GaAlPAs (P3m1), (11-20) slab, thickness t = 9.8 Å / DFT-PBEsol / theoretical smallest direct gap 1.454 eV
GeSnO4 (Cmmm) / HSE06@PBE / theoretical smallest direct gap 2.432 eV
Ba2HfO4 (I4/mmm), (001) surface, 20.3 Å film / HSE06@PBE / theoretical smallest direct gap 4.148 eV
CaC2 (calcium carbide) (I4/mmm), (001) slab, thickness t = 6.3 Å / DFT-PBEsol / theoretical smallest direct gap 2.231 eV
Ge2SSe (P21/m) / rVV10 / theoretical smallest direct gap 1.183 eV [measured: Ge2SSe (alloy, Pnma): smallest direct gap = 1.38 eV (polarised absorption and photoreflectance)]
SbGaSe2Te (R3m), 2D sheet, 1L / DFT (LDA) (remark: doubtful: the gap is so narrow that the bands may be crossed or inverted) / theoretical smallest direct gap 0.880 eV
WMoS4 (Pm), sheet, 2 layers / GLLB-SC / theoretical smallest direct gap 2.157 eV [measured: bulk WMoS4 (alloy, P63/mmc): smallest direct gap = 1.85 eV (photoluminescence)]
Sc2GaN3 (scandium gallium nitride) (P-3m1), (10-10) slab, thickness t = 10.9 Å / DFT-PBE / theoretical smallest direct gap 1.302 eV
monoclinic In2Ge2O7, (110) slab, thickness t = 5.2 Å / HSE06@PBE / theoretical smallest direct gap 3.540 eV [measured: bulk In2Ge2O7 (C2/m): band gap = 4.43 eV]
KSrCO3F (P-6m2), (11-20) slab, thickness t = 5.2 Å / DFT-r2SCAN / theoretical smallest direct gap 4.237 eV [measured: bulk KSrCO3F (P-6m2): optical gap = 6.36 eV (single crystal, UV transmission cut-off wavelength)]
HfTiO4 (I-4m2), (100) surface, 5.8 Å film / DFT-HSE06 / theoretical smallest direct gap 4.387 eV
vacancy-ordered double perovskite Cs2SnCl6, (110) slab, thickness t = 3.7 Å / DFT-PBEsol / theoretical smallest direct gap 3.137 eV [measured: bulk Cs2SnCl6 (Fm-3m): optical gap = 4.66 eV (diffuse reflectance)]
BeCdZnSe3 (beryllium cadmium zinc selenide) (P3m1), (11-20) slab, thickness t = 4.0 Å / HSE06@PBE / theoretical smallest direct gap 3.438 eV
SnSSe (P3m1), 2D sheet, 5L / HSE03 / theoretical smallest direct gap 1.533 eV
ZrTiO4 (zirconium titanium oxide) (C2/m), (100) slab, thickness t = 10.3 Å / DFT-PBE / theoretical smallest direct gap 2.095 eV [measured: bulk ZrTiO4 (alloy, Pbcn): band gap = 3.65 eV (diffuse reflectance at room temperature)]
alpha-SnO (P4/nmm), sheet, 3 layers / LDA (VWN) / theoretical smallest direct gap 1.853 eV [measured: bulk SnO (P4/nmm): smallest direct gap = 2.27 eV]
GaN (gallium nitride), (10-10) slab, thickness t = 5.6 Å / PBE0@PBE / theoretical smallest direct gap 3.734 eV [measured: bulk GaN (wurtzite, P63mc): band gap = 3.39 eV (298 K)]
K2Au2GeSe4 (Fddd), (010) slab, thickness t = 10.5 Å / DFT-r2SCAN / theoretical smallest direct gap 1.814 eV
vacancy-ordered double perovskite Cs2TeI6, (111) slab, thickness t = 6.7 Å / DFT-r2SCAN / theoretical smallest direct gap 2.038 eV
3R-MoSe2 (R3m), 2D sheet, 3L / HSE06@PBE / theoretical smallest direct gap 2.026 eV [measured: bulk MoSe2 (P63/mmc): smallest direct gap = 1.47 eV (single crystal, optical absorption)]
Ba2AgSb (barium silver antimonide) (Fm-3m), (110) slab, thickness t = 8.7 Å / PW91 (remark: doubtful: the gap is so narrow that the bands may be crossed or inverted) / theoretical smallest direct gap 0.172 eV
TlGaSeTe (P4/mbm), (100) slab, thickness t = 12.7 Å / HSE06@PBE / theoretical smallest direct gap 1.272 eV
OsSe2 (osmium selenide), film with its surfaces parallel to the (001) planes, ca. 9 Å thick, outermost selenium exchanged for sulfur / DFT-HSE06 / theoretical smallest direct gap 0.856 eV
Sc2S2Se (I-4m2) / DFT (LDA) / theoretical smallest direct gap 0.372 eV
In2AlP3 (indium aluminum phosphide) (Imm2), (010) slab, thickness t = 12.2 Å / DFT-PBEsol / theoretical smallest direct gap 1.526 eV
BN (Fmm2), 2D sheet, 3L / HSE03 / theoretical smallest direct gap 5.297 eV [measured: BN (hexagonal (h-BN), P63/mmc): smallest direct gap = 6.45 eV (film, doped, 300 K, photocurrent excitation spectroscopy)]
Bi2PCl2I (Pmn2_1) / DFT-HSE06 / theoretical smallest direct gap 1.610 eV
KCuS2 (potassium copper sulfide) (Cmcm), (100) slab, thickness t = 10.8 Å / DFT-PBEsol / theoretical smallest direct gap 0.510 eV
Sn5ZnO6 (Pmm2), sheet, 2 layers / PBE0@PBE / theoretical smallest direct gap 2.819 eV
Sn2GeSi (R3m), (11-20) slab, H-terminated 6.4 Å slab / HSEsol / theoretical smallest direct gap 1.946 eV
β-InSe (P63/mmc), sheet, 2 layers / PBE+D3(BJ) / theoretical smallest direct gap 1.125 eV [measured: bulk InSe (P63/mmc): band gap = 1.28 eV]
GeSi2C2Sn (Cm), (010) slab, thickness t = 6.9 Å / optB86b-vdW / theoretical smallest direct gap 0.455 eV